Computed values

| Crystal | Space group | System | Theory | Volume [A^3/atom] | observed |
|---|---|---|---|---|---|
| LiAgTe | P63mc | - | GGA-PBE | 26.1 | - |
| bismuth tellurium chloride (BiTeCl) | P21/m | - | r²SCAN+rVV10 | 33.8 | - |
| Ca2 H1 N1 Pd2 | Pmmm | - | r²SCAN | 16.0 | - |
| zinc molybdenum oxide (ZnMoO4) | P2/c | - | LDA | 10.4 | ZnMoO4 (P-1): volume = 14.27 Å³/atom (diffraction) |
| N4 Sc3 Zr1 | Pm-3m | - | r²SCAN | 11.5 | - |
| Ca1 Cl4 In1 | C2/m | - | r²SCAN+rVV10 | 28.4 | - |
| Cd1 Cs1 Se3 Y1 | Cmcm | - | r²SCAN+rVV10 | 31.1 | volume = 30.91 Å³/atom (153 K, diffraction) |
| H4 Pt1 Sr1 | P4/mmm | - | r²SCAN | 12.9 | - |
| LiCaSb | Pnma | - | optB86b-vdW | 24.0 | - |
| disilver sulfide (Ag2S) | Cmcm | - | r²SCAN+rVV10 | 19.4 | Ag2S (P21/c): volume = 18.93 Å³/atom (diffraction) |
| Na2BeVF6 | Fm-3m | - | r²SCAN+U | 10.8 | - |
| Ti2 Zr1 | P6/mmm | - | GGA-PBEsol | 18.6 | - |
| Ge1 Te7 Y2 | Pm | - | r²SCAN+D4 | 30.9 | - |
| H2 K2 Pd1 | I4/mmm | - | r²SCAN | 20.6 | - |
| Co1 Os1 P6 | C2/m | - | GGA-PBE | 15.5 | - |
| Ba2 O6 Ta1 Tm1 | I4/m | - | r²SCAN | 14.8 | - |
| Li2Ta3S6 | C2/m | no spin | optB86b-vdW | 16.8 | - |
| strontium carbonate (SrCO3) | R3m | - | r²SCAN | 12.8 | SrCO3 (Pnma): volume = 12.76 Å³/atom (diffraction) |
| Ag2 Ba1 Bi2 | P4/nmm | - | r²SCAN+rVV10 | 28.9 | - |
| Li1 S2 Sm1 | R-3m | - | r²SCAN+rVV10 | 21.2 | - |
| PtSi2 | Fm-3m | - | r²SCAN | 16.0 | - |
| Lu1 Rh2 Sn1 | Fm-3m | - | r²SCAN | 17.4 | - |
| Cr1 Li1 Se2 | I41/amd | - | r²SCAN | 18.6 | - |
| In2 Mg2 Pd1 | P4/mmm | - | r²SCAN+rVV10 | 20.1 | - |
| V10Ge3Si3 | Fmm2 | - | r²SCAN+rVV10 | 13.2 | - |
| Ge1 O4 Rb2 Tl2 | P21/c | - | r²SCAN+rVV10 | 22.8 | - |
| Li2GeS3 | C2/m | - | r²SCAN | 16.5 | - |
| Hg2CdCl4 | C2/m | - | HSE06+D3 | 26.4 | - |
| Sb3O5F3 | P1 | - | r²SCAN+D4 | 14.1 | - |
| F6 Na1 Rb2 Tl1 | Fm-3m | - | r²SCAN+rVV10 | 16.6 | - |
| N2 Sr1 Zn2 | P-3m1 | - | r²SCAN | 13.4 | - |
| Cu1 Na2 P1 | Cmcm | - | r²SCAN | 19.5 | volume = 20.05 Å³/atom (diffraction) |